Computed values

compound	space group	system	theory	remark	result	lab value
AlWNbTi	F$\bar{4}$3m	-	PET-OMat-S (machine-learned potential)	-	modulus of rigidity (Hill average) 48.53 GPa; E$_{VRH}$ 132.8 GPa; elastic constant C$_{11}$ 204.9 GPa; elastic constant C$_{12}$ 150.4 GPa; elastic constant C$_{44}$ 71.41 GPa; polycrystalline Poisson's ratio ν (Hill average) 0.369	-
Ti$_{8}$CN$_{4}$	R$\bar{3}$m	neutral point defect V$_{Ti}$ (4-fold site), 26 atoms per supercell	r²SCAN	-	average outward displacement of the defect's nearest neighbors 0.057 Å; largest displacement magnitude among host-lattice atoms 0.117 Å	-
SrCl$_{4}$(100) surface	P$\bar{1}$	5.1 Å slab	HSE	-	VBM depth below vacuum 8.5 eV	-
Al$_{6}$P$_{5}$Sb(100) surface	C2	5.9 Å slab	r²SCAN	-	surface formation energy 1.1 J/m2	-
Cu$_{2}$Nb$_{3}$(110) surface	I4/mmm	4.6 Å slab	GGA-PBEsol	-	surface formation energy 2.1 J/m2	-
Ga$_{3}$PdPt$_{4}$Sr$_{2}$	P$\bar{4}$m2	-	r2SCAN+SOC	-	density of states within about 0.4 eV of the Fermi energy 0.403 states/eV per atom	-
CeMnNi4	F-43m, no. 216	substitutional Y on the Ce site (YCe), substitution level 1/4	MACE-MPA-0 (machine-learned potential)	-	substitutional energy 0.0 eV	-
GaMn$_{2}$Mo	P4/mmm	-	SevenNet-0 (machine-learned potential)	-	bulk modulus B 133 GPa	-
Ba3Mg2Cu2Sb4	P-3m1	neutral Ba vacancy (9-fold site), 44-atom cell	r2SCAN+D3(BJ)	doubtful: the moment doesn't fit the electron count, so bands are partly filled on this k-mesh	total spin magnetic moment of the cell 0.651 Bohr magnetons; max. atomic spin moment m$_{s}$ 0.038 Bohr magnetons	-
SnNiPd(10$\bar{1}$0) surface	P$\bar{6}$2m	18.4 Å slab	GGA-PBEsol	-	surface formation energy 1.6 J/m2	-
TaMo$_{2}$TiSi$_{4}$	Pmm2	vanadium dopant on a molybdenum site (next to 2 Mo, 6 Si and 4 Ta), on 1 of 8 sublattice sites	OFR2	doubtful: it includes the strain energy of another functional's geometry	substitutional energy -0.3 eV	-
MgS2	R-3m	(11-20) surface, 5.9 Å film	r²SCAN	-	VBM depth below vacuum 5.0 eV	-
double perovskite ReFeSr$_{2}$O$_{6}$(100) surface	I4/m	8.3 Å slab	HSE	doubtful: this k-mesh is coarse for a metal	VBM depth below vacuum 4.5 eV	-
Pd$_{4}$Ni$_{2}$Co$_{6}$Fe$_{3}$	Cm	-	PBEsol+DMFT	-	largest long-lived d-shell local moment in the paramagnetic state 2.176 Bohr magnetons; maximum equal-time d-shell moment 2.584 Bohr magnetons	-
BaSi$_{2}$	R$\bar{3}$m	point defect Ga$_{Si}$ (site 2 of 2), on 1 of 16 sublattice sites	GGA-PBEsol	-	substitutional energy -0.1 eV	-
RuMnNbTi	F$\bar{4}$3m	-	PET-OMat-S (machine-learned potential)	-	volume per atom 15 Å3/atom	-
β-MoMgO$_{4}$	C2/m	point defect P$_{Mg}$ (site 1 of 2), with 12.5% phosphorus	B3LYP	-	calculated max. energy gap near E$_{F}$ 2.188 eV; calculated HOMO-LUMO gap 2.188 eV; total spin magnetic moment of the cell 1 Bohr magnetons	MoMgO4 (C2/m): optical gap 4.97 eV (the energy at which the edge's Urbach tails converge, from 100 to 500 K, by optical absorption, on a single crystal)
PdTiP	-	(001) surface slab, thickness ≈ 11 Å, indices referred to the ordered cell, Hf substituted for the outermost Ti	HSE	-	calculated energy band gap 0.0 eV	-
SnGe$_{2}$SiS$_{8}$	P2	-	PET-OMat-S (machine-learned potential)	-	bulk modulus B 17 GPa	-
LaCoO3	Pnma	(001) surface, 10.8 Å film	GGA-PBEsol	doubtful	work function φ 4.9 eV	-
Sc$_{3}$C$_{2}$Sb	P6$_{3}$/mmc	point defect W$_{Sc}$ (3-fold site), on 1 of 18 sublattice sites	GGA-PBEsol	doubtful: the cells may differ in a second way, such as a distortion that only some of them made, so their differences needn't come from the stated change	substitutional energy -0.5 eV	-
BiKSSe	R3m	neutral point defect S$_{Se}$, 28-atom supercell, elemental reference states	r2SCAN+SOC	doubtful: it includes the strain energy of another functional's geometry	formation energy E$_{f}$ 0.0 eV	-
FeTaTi$_{2}$	P4/mmm	-	r²SCAN	-	lattice parameter a 2.971 Å; unit-cell edge length c 6.862 Å	-
MgHg2Zn2Te5	Imm2	(100) surface, 6.7 Å film	r²SCAN	-	VBM depth below vacuum 5.0 eV	-
SnCs$_{2}$Cl$_{2}$I$_{2}$(100) surface	I4/mmm	8.3 Å slab	SevenNet-l3i5 (machine-learned potential)	-	surface formation energy 0.1 J/m2	-
ordered Cd$_{0.875}$Zn$_{0.125}$O	P4/mmm	point defect In$_{Cd}$ (site 3 of 4), on 1 of 14 sublattice sites	r²SCAN	-	density of states within about 0.4 eV of the Fermi energy 0.038 states/eV per atom	-
W$_{3}$V$_{3}$N$_{4}$	P4mm	-	LDA	-	density of states within about 0.4 eV of the Fermi energy 0.499 states/eV per atom	-
HgPd$_{5}$Se	P4/mmm	neutral point defect Pd$_{i}$, 28 atoms per supercell	HSE	-	density of states within about 0.4 eV of the Fermi energy 0.338 states/eV per atom	-
Li2TaNbO6	Pmm2	neutral O vacancy (next to 2 Li, 1 Nb and 1 Ta), 40-atom cell	GGA-PBEsol	doubtful: the moment doesn't fit the electron count, so bands are partly filled on this k-mesh	total spin magnetic moment of the cell 1.114 Bohr magnetons; max. atomic spin moment m$_{s}$ 0.145 Bohr magnetons	-
La2Au2Ga	P4/mbm	(100) surface, 7.9 Å film	GGA-PBEsol	-	surface formation energy 1.0 J/m2	-
Mn$_{2}$Ge	P$\bar{6}$2m	-	r²SCAN	-	elastic constant C$_{13}$ 99.28 GPa; elastic constant C$_{33}$ 138.0 GPa; elastic constant C$_{44}$ 89.16 GPa; max. atomic spin moment m$_{s}$ 3.471 Bohr magnetons; polycrystalline Poisson's ratio ν (Hill average) 0.273; longitudinal sound velocity v$_{l}$ (polycrystalline) 5.368 km s⁻¹	-
chalcopyrite ZnGeAs$_{2}$	-	point defect Cl$_{As}$, on 1 of 16 sublattice sites	r²SCAN	-	total spin magnetic moment of the cell 1.926 Bohr magnetons; max. atomic spin moment m$_{s}$ 0.245 Bohr magnetons	-